First-principles data

GGA-PBEsol run on vacancy-ordered double perovskite cesium hexachloroplatinate (#225) finished: cell length a = 10.18 Å, crystallographic density D_x = 4.239 g/cc, average nearest-neighbor distance ⟨d_NN⟩ = 2.610 Å [measured: a = 10.19 Å (cubic, powder X-ray diffraction), density = 4.197 g/cm³]
GGA-PBE run on In3O4 (Fd-3m) finished: Debye temperature from elastic constants = 319.0 K
MACE-MPA-0 (machine-learned potential) run on tetragonal rutile tin dioxide, Pnnm before geometry optimization finished: average volume per atom = 13 A^3/atom [measured: volume = 11.92 Å³/atom (diffraction)]
PET-MAD-S 1.6 (machine-learned potential) run on chalcopyrite cadmium germanium phosphide (#122) finished: average volume per atom = 22 A^3/atom [measured: volume = 22.15 Å³/atom (diffraction)]